DFT results

Task: estimate the PBEsol result for ordered In0.4Al0.6P0.4Sb0.6 (R3m, #160) (at p = 2 GPa).
Answer: minimum optical phonon frequency ω_min at the Γ point (imaginary modes negative) 26.55 cm⁻¹

Q: What does PBEsol give for ZnSe ([110]–[001] shear strain: +2.25%)?
A: The minimum optical phonon frequency ω_min at the Γ point (imaginary modes negative) is 207.8 cm⁻¹, the direction-averaged lattice contribution to the thermal conductivity at room temperature is 19.31 W/(m·K) and the isotropic average of the lattice thermal conductivity tensor at room temperature in the absence of isotopic disorder is 20.32 W/(m·K).
Measurements on unstrained ZnSe (F-43m) find a thermal conductivity of 19 W/(m K) (300 K).

Q: What does LDA give for δ′-Ti2N?
A: The minimum optical phonon frequency ω_min at the Γ point (imaginary modes negative) is 221.7 cm⁻¹.

Task: estimate the r2SCAN result for ordered In0.125Ga0.375Al0.5P (R3m, #160).
Answer: minimum optical phonon frequency ω_min at the Γ point (imaginary modes negative) 39.86 cm⁻¹, direction-averaged lattice contribution to the thermal conductivity at room temperature 33.95 W/(m·K), κph(300 K) perpendicular to the c axis 41.46 W/(m·K) and isotropic average of the lattice thermal conductivity tensor at room temperature in the absence of isotopic disorder 34.50 W/(m·K)

Task: estimate the HSE06 result for Tl3In2Cl2Br3 (Cm, #8) (biaxially strained by +2.4% in the (001) plane, cell otherwise fixed).
Answer: minimum optical phonon frequency ω_min at the Γ point (imaginary modes negative) 11.27 cm⁻¹

Q: What does HISS give for Zn2Cu (P4/nmm, #129) (-2.4% (001) biaxial strain)?
A: The minimum optical phonon frequency ω_min at the Γ point (imaginary modes negative) is 83.78 cm⁻¹.

Task: estimate the rVV10 result for TiSeTe (P-3m1, #164) (lattice fixed to that of HfSeTe).
Answer: minimum optical phonon frequency ω_min at the Γ point (imaginary modes negative) -39.90 cm⁻¹

Task: estimate the r2SCAN result for CaMg2Ag2 (I4/mmm, #139) (-1% (100) biaxial strain).
Answer: minimum optical phonon frequency ω_min at the Γ point (imaginary modes negative) 81.64 cm⁻¹

Task: estimate the PBEsol result for Ca2LaGaN (P4/mmm, #123).
Answer: minimum optical phonon frequency ω_min at the Γ point (imaginary modes negative) 54.59 cm⁻¹

Task: estimate the PET-OMAD-S (machine-learned potential) result for WMo2Ru5 (Fmm2, #42).
Answer: minimum optical phonon frequency ω_min at the Γ point (imaginary modes negative) 91.98 cm⁻¹

Task: estimate the EAM (force field) result for MoNi5 (P-62m, #189).
Answer: minimum optical phonon frequency ω_min at the Γ point (imaginary modes negative) 113.0 cm⁻¹

Task: estimate the HSE06 result for Cu2Ga3 (P-3m1, #164) (lattice fixed to that of Cu2Al3).
Answer: minimum optical phonon frequency ω_min at the Γ point (imaginary modes negative) 94.02 cm⁻¹

Task: estimate the r2SCAN result for ordered Sc0.5In0.5N (Amm2, #38).
Answer: minimum optical phonon frequency ω_min at the Γ point (imaginary modes negative) 125.8 cm⁻¹, direction-averaged lattice contribution to the thermal conductivity at room temperature 12.85 W/(m·K) and isotropic average of the lattice thermal conductivity tensor at room temperature in the absence of isotopic disorder 12.86 W/(m·K)

Task: estimate the HSE06 result for SrNiAuCd (R3m, #160) (lattice fixed to that of SrNiAuZn).
Answer: minimum optical phonon frequency ω_min at the Γ point (imaginary modes negative) 78.15 cm⁻¹

Q: What does PET-OMat-S+D3(BJ) (machine-learned potential) give for YTeBr (P4/nmm, #129)?
A: The minimum optical phonon frequency ω_min at the Γ point (imaginary modes negative) is 72.33 cm⁻¹, the direction-averaged lattice contribution to the thermal conductivity at room temperature is 2.277 W/(m·K), the κph(300 K) perpendicular to the c axis is 2.501 W/(m·K), the lattice contribution to the c-axis thermal conductivity at room temperature is 1.829 W/(m·K) and the isotropic average of the lattice thermal conductivity tensor at room temperature in the absence of isotopic disorder is 2.289 W/(m·K).

Task: estimate the PBEsol result for YScAg2 (P4/mmm).
Answer: minimum optical phonon frequency ω_min at the Γ point (imaginary modes negative) 89.66 cm⁻¹, ρab (phonon-limited, 300 K) 21.43 μΩ cm, phonon-induced electrical resistivity in the c direction at room temperature 27.83 μΩ cm, electron-phonon coupling strength λ 0.347 and electronic mean free path at room temperature 5.620 nm